DFT results

rhombohedral CuNi in R3̄m, #166
functional: PET-OMat-S (machine-learned potential)
volume: 11.2 Å³/atom

tetragonal TaYO₄ in P4/nbm, #125
functional: HISS
calculated smallest direct gap: 6.855 eV
expt.: TaYO4 (C2/c): optical gap 5.0 eV (single crystal, absorption edge from Tauc plots of polarized transmittance)

trigonal MnHgSeTe in P3m1, #156
functional: HSE06
remark: not the ground state; doubtful: it includes the strain energy of another functional's geometry
energy of formation: -0.57 eV/atom

triclinic GaPSSe₃ in P1, #1
functional: PET-OMAD-S (machine-learned potential)
bulk modulus: 20 GPa

monoclinic Ge₂BiInSe₅ in Cm, #8
functional: r2SCAN
calculated smallest direct gap: 0.971 eV

rhombohedral Hg₅SSe₄ in R3m, #160
functional: PET-OMAD-S (machine-learned potential)
bulk modulus: 51 GPa

tetragonal NiRh₂ZnC in P4/mmm, #123
functional: PBEsol
volume: 11.8 Å³/atom

Ca2Ag3Au in R-3m
functional: HSE06
remark: without LO-TO splitting
top optical phonon: 181 cm-1

RbCd4P2Sb in R-3m, on the lattice of RbCd4P2As
functional: r²SCAN+rVV10
calculated band gap: 0.33 eV

tetragonal HfTi₂CN₂ in I4/mmm, #139
functional: PET-OMAD-S (machine-learned potential)
energy of formation: -1.60 eV/atom

cubic Ag₃CrTe₄ in P4̄3m, #215
functional: HSE06
bulk modulus: 14 GPa

Si2SSe3 in C2
functional: LDA
energy of formation: -0.47 eV/atom

tetragonal CuNiZrSi₂ in I4̄m2, #119
functional: PBEsol
bulk modulus: 174 GPa

tetragonal ZnAgY₄ in P4/mmm, #123
functional: MACE-MPA-0 (machine-learned potential)
shear modulus (Hill average): 24.83 GPa
Young's modulus (Hill average): 63.77 GPa
elastic constant C11: 80.63 GPa
elastic constant C12: 30.13 GPa
elastic constant C13: 38.47 GPa
elastic constant C33: 68.16 GPa

orthorhombic Al₄NP₂As in Pmm2, #25
functional: PBEsol
remark: without LO-TO splitting
top optical phonon: 514 cm-1

β-GaS in P6₃/mmc, #194
functional: HSE06+D3
lattice constant a: 3.584 Å
lattice constant c: 15.81 Å
density: 3.843 g/cm³
mean distance to the nearest neighbour: 2.327 Å
shortest distance from Ga to its first shell of neighbours: 2.327 Å
longest distance from Ga to its first shell of neighbours: 2.455 Å
expt.: a = 3.587 Å (GaS type), density 3.86 g/cm³ (hexagonal (lamellar))

orthorhombic PbSc in Cmcm, #63
functional: HISS
remark: without LO-TO splitting
top optical phonon: 214 cm-1

tetragonal SnZnLi₂Te₄ in I4̄2m, #121
functional: PBEsol
remark: doubtful: two programs disagree under PBEsol
lattice thermal conductivity along the c axis at 300 K: 2.236 W/(m K)

hexagonal Ta₂GeC in P6₃/mmc, #194
functional: vdW-DF2
volume: 15.3 Å³/atom

tetragonal AlCs₂F₅ in P4/mmm, #123
functional: PET-MAD-S 1.6 (machine-learned potential)
volume: 20.6 Å³/atom
expt.: AlCs2F5 (Pmn21): volume 19.29 Å³/atom (295 K, diffraction)

HgZn2S2Te in Imm2
functional: PET-MAD-S 1.6 (machine-learned potential)
lowest optical phonon at the zone centre (negative if imaginary): 27.66 cm⁻¹
mean lattice thermal conductivity at 300 K: 1.407 W/(m K)
mean lattice thermal conductivity at 300 K with a single isotope of each element: 1.425 W/(m K)

R-Nb₂O₅, -2% uniaxial strain along [010]
functional: TM
volume: 14.0 Å³/atom
expt.: unstrained Nb2O5 (C2/m): volume 14.64 Å³/atom (diffraction)

trigonal SnNbS₂Se₂ in P3̄m1, #164
functional: PBEsol+DMFT
largest lasting moment of a d shell in the paramagnet: 0.198 μB
largest instantaneous moment of a d shell: 1.711 μB
mass enhancement of the quasiparticles: 1.153

marcasite-type FeSe₂ in Pnnm, #58, at 4 GPa
functional: HSE06
calculated band gap: 1.63 eV
expt.: FeSe2 (Pnnm) at ambient pressure: band gap 0.9 eV

tetragonal Al₅ScY₄ in P4/mmm, #123
functional: AM05
remark: doubtful: it includes the strain energy of another functional's geometry
energy of formation: -0.42 eV/atom

orthorhombic ZnAuCsTe₂ in Cmme, #67
functional: PBEsol
transverse speed of sound in a polycrystal: 0.872 km/s
elastic Debye temperature: 91.06 K

hexagonal InMo₄B₂P in P6̄m2, #187
functional: BEEF-vdW
density of states within about 0.2 eV of the Fermi level: 0.498 states/eV per atom

Cu2ZnCdV2O8 in C2/m, +4.5% biaxial strain in the (001) plane
functional: r2SCAN
energy relative to the unstrained cell: 25.15 meV/atom
mean in-plane stress, positive in tension: 7.230 GPa

rhombohedral CdMgSe₂ in R3m, #160
functional: PBEsol
calculated smallest direct gap: 1.249 eV

tetragonal KHCl₂ in I4/mcm, #140
functional: LDA
calculated band gap: 5.16 eV

tetragonal Zn₂MgCdTe₄ in I4̄, #82
functional: GW (G0W0 from PBEsol)
calculated band gap: 2.25 eV

triclinic SnCoCl₄F₂ in P1̄, #2
functional: PBEsol
net moment: 0.38 μB/atom